Calculated properties

Mg10PbTl (C2, No. 5) was studied in PET-MAD-S 1.6 (machine-learned potential), where its shear modulus (Hill average) equals 17.27 GPa, its Young's modulus (Hill average) equals 45.32 GPa, its Poisson's ratio (Hill average) equals 0.312, its longitudinal speed of sound in a polycrystal equals 4.020 km/s, its transverse speed of sound in a polycrystal equals 2.103 km/s and its elastic Debye temperature equals 245.6 K.
N2SiZn (R-3m, No. 166) was studied in DFT-PBEsol, where its electron effective mass equals 0.43 m_e.
Al2PAs (P3m1) (+2% biaxial strain in the (0001) plane) was studied in DFT (LDA), where its static dielectric constant equals 11.2.
CaHgMg2Se4 (R3m, No. 160) was studied in DFT-PBE, where its hole mass (harmonic mean over directions) equals 0.499 m_e.
Within DFT-PBEsol, HfZrTiN3 (P3m1) (-1% uniaxial strain along [0001]) is found to have a volume of 10.8 Å³/atom.
Na2TaNbO6 (P4/m) (+1% biaxial strain in the (001) plane) was studied in AM05, where its calculated band gap equals 1.77 eV.
Within PBE+D3(BJ), Cs (Fm-3m) is found to have a density of states within about 0.2 eV of the Fermi level of 1.253 states/eV per atom, a mean Fermi velocity of 5.398 10⁵ m/s, a shear modulus (Hill average) of 0.76 GPa, a Young's modulus (Hill average) of 2.04 GPa, an elastic constant C11 of 2.47 GPa and an elastic constant C12 of 1.99 GPa. In the lab, Cs (bcc, Im-3m) shows a shear modulus of 0.65 GPa (298 K) and a Young's modulus of 1.75 GPa.
Within DFT-PBEsol, MoW3 (Fm-3m, No. 225) is found to have a density of 17.24 g/cm³, a mean distance to the nearest neighbour of 2.726 Å, a lattice constant a of 6.296 Å and a mean distance from the Mo site to its 8 nearest neighbours of 2.726 Å.
Within DFT-r2SCAN, Mn2O6Re (P42/mnm, No. 136) is found to have a magnetic moment of 1.00 μB/atom.
Li2NbO6Ta (R-3, No. 148) (+3% uniaxial strain parallel to [11-20]) was studied in HSE06@PBE, where its calculated smallest direct gap equals 4.720 eV.
VMnAl2B2 (Amm2) (-1% biaxial strain in the (001) plane) was studied in PET-OMat-S (machine-learned potential), where its volume equals 10.4 Å³/atom.
Within DFT-r2SCAN, GeTiO3 (Pm-3m) is found to have a calculated smallest direct gap of 2.460 eV.
willemite-II N4Si3 was studied in PET-OMAD-S+D3(BJ) (machine-learned potential), where its volume equals 9.5 Å³/atom. In the lab, N4Si3 (P63/m) shows a volume of 10.39 Å³/atom (200 K, diffraction).
4H-SZn (P63mc (form 2) before relaxation) was studied in DFT-PBEsol, where its energy relative to the P63mc (form 1) structure equals 0.81 meV/atom.
Within DFT-PBEsol, InNaO2 (R-3m, No. 166) is found to have a lowest optical phonon at the zone centre (negative if imaginary) of 146.8 cm⁻¹.
orthorhombic tridymite (O2Si) (C2221, No. 20) (+3% biaxial strain parallel to (100)) was studied in DFT-PBE, where its volume equals 17.0 Å³/atom. As measured, unstrained O2Si (C2221) has a volume of 15.08 Å³/atom (diffraction).